Calculated properties

* monoclinic CsHF (C2/m), -0.75% uniaxial deformation along [100]: vdW-DF3-opt1 energy relative to the unstrained cell 0.182 meV/atom, uniaxial stress, positive in tension -0.340 GPa
* CaLa2CrO6 (R-3): DFT-LDA density of states within about 0.2 eV of the Fermi level 0.587 states/eV per atom, spin polarisation near the Fermi level 100 %, largest spin moment on one atom 1.843 μB
* C15b Laves phase MgCu₄Sn: AM05 density of states within about 0.2 eV of the Fermi level 0.153 states/eV per atom
* SrMgZnAl2 (I-4m2), on the lattice of SrMgZnGa2: HSE computed band gap 0.00 eV
* InGa5As3Sb3 (P3m1): PET-MAD-S 1.6 (machine-learned potential) lowest optical phonon at the zone centre (negative if imaginary) 32.35 cm⁻¹
* orthorhombic TaPd₂ (Cmcm), under biaxial strain of +0.8% in the (001) plane: HSE (remark: doubtful) volume 15.9 Å³ per atom; vs measured: unstrained TaPd2 (Immm): volume = 15.36 Å³/atom (diffraction)
* tetragonal Au₆In (P4/mmm), lattice fixed to that of Au₆Ag: HSE density of states within about 0.2 eV of the Fermi level 0.274 states/eV per atom
* tetragonal TaRhZn₂ (P4mm): r²SCAN resistivity times mean free path, ρλ (in the basal plane) 26.90 10⁻¹⁶ Ω m², resistivity times mean free path, ρλ (along c) 43.09 10⁻¹⁶ Ω m²
* trigonal InGeS₃ (P-31m): r2SCAN+rVV10 volume 22.9 Å³ per atom
* rhombohedral Hf₂TiN₂ (R-3m), lattice fixed to that of Hf₂ZrN₂: GGA-PBEsol resistivity from phonons at 300 K (in the basal plane) 113.1 μΩ cm, resistivity from phonons at 300 K (along c) 77.18 μΩ cm, electron-phonon coupling constant λ 0.544, electrons' mean free path at 300 K 2.762 nm
* D022 tantalum trialuminide (I4/mmm): BEEF-vdW volume 15.9 Å³ per atom; vs measured: volume = 15.75 Å³/atom (293 K, diffraction)
* rhombohedral vanadium(IV) sulfide (R-3m): r2SCAN+rVV10 magnetic moment 0.32 μB per atom
* Pb2AsI (R-3m): r2SCAN+rVV10+SOC computed band gap 0.00 eV
* Sr4N2HI (R-3m), on the lattice of Ba4N2HI: PET-OMat-S (machine-learned potential) (remark: without LO-TO splitting) highest zone-center phonon 448 cm⁻¹
* wolframite-type gallium orthotantalate (P2/c), under biaxial strain of -1.2% in the (001) plane: MACE-MPA-0+D3(BJ) (machine-learned potential) (remark: without LO-TO splitting) highest zone-center phonon 829 cm⁻¹
* hexagonal silver(I) cyanide (P6mm): HSE06+D3 computed smallest direct gap 4.227 eV
* BaMnNiSbAs (C2221): HSE magnetic moment 1.00 μB per atom
* NaCaBN2 (I-4m2): GGA-PBEsol elastic constant C33 72.30 GPa, elastic constant C44 2.30 GPa, Poisson's ratio (Hill average) 0.419
* tetragonal AgCu₂Br₄ (I-4): MS2 (remark: doubtful: it includes the strain energy of another functional's geometry) formation energy -0.31 eV per atom
* cubic LaSeCl (F-43m): HSE computed smallest direct gap 4.296 eV, median energy of the optical transitions 6.849 eV
* monoclinic ordered GaAs₀.₂Sb₀.₈ (Cm): GGA-PBEsol volume 27.3 Å³ per atom
* hexagonal ordered Li₃As₀.₅P₀.₅ (P-6m2): HSE12s volume 15.0 Å³ per atom
* rhombohedral P₂SSe₂ (R-3m): rVV10 (remark: doubtful: the gap is so narrow that the bands may be inverted) hole mass (harmonic mean over directions) 0.259 m_e
* rhombohedral elemental bismuth, under biaxial strain of +1.6% in the (11-20) plane: r²SCAN strain normal to the (11-20) plane -1.029 %
* CsHO (Cmc21), +1.5% biaxial strain in the (001) plane: r²SCAN longest distance from H to its first shell of neighbours 0.971 Å, strain normal to the (001) plane -1.522 %
* tetragonal MoRuRhSi (I4/mmm): HSE formation energy -0.59 eV per atom
* tetragonal Cd₂CuInS₄ (I-42m), lattice fixed to that of Mg₂CuInS₄: r²SCAN computed band gap 0.76 eV
* trigonal Ta₂TiCo₉ (P-3m1), under biaxial strain of +3% in the (0001) plane: GGA-PBEsol (remark: without LO-TO splitting) highest zone-center phonon 285 cm⁻¹
* orthorhombic Rh₅Pb₃ (Cmmm): PET-OMat-S (machine-learned potential) volume 17.7 Å³ per atom
* trigonal Ga₅AlP₃Sb₃ (P3m1): r²SCAN computed band gap 0.00 eV
* orthorhombic Au₄SnIn (Cmmm): PET-OMat-S (machine-learned potential) volume 20.4 Å³ per atom
* wolframite-type nickel(II) molybdate, uniaxial ε_[100] = +2.4%, ε⊥ = 0: PET-OMat-S (machine-learned potential) (remark: not the ground state) lowest optical phonon at the zone centre (negative if imaginary) 102.2 cm⁻¹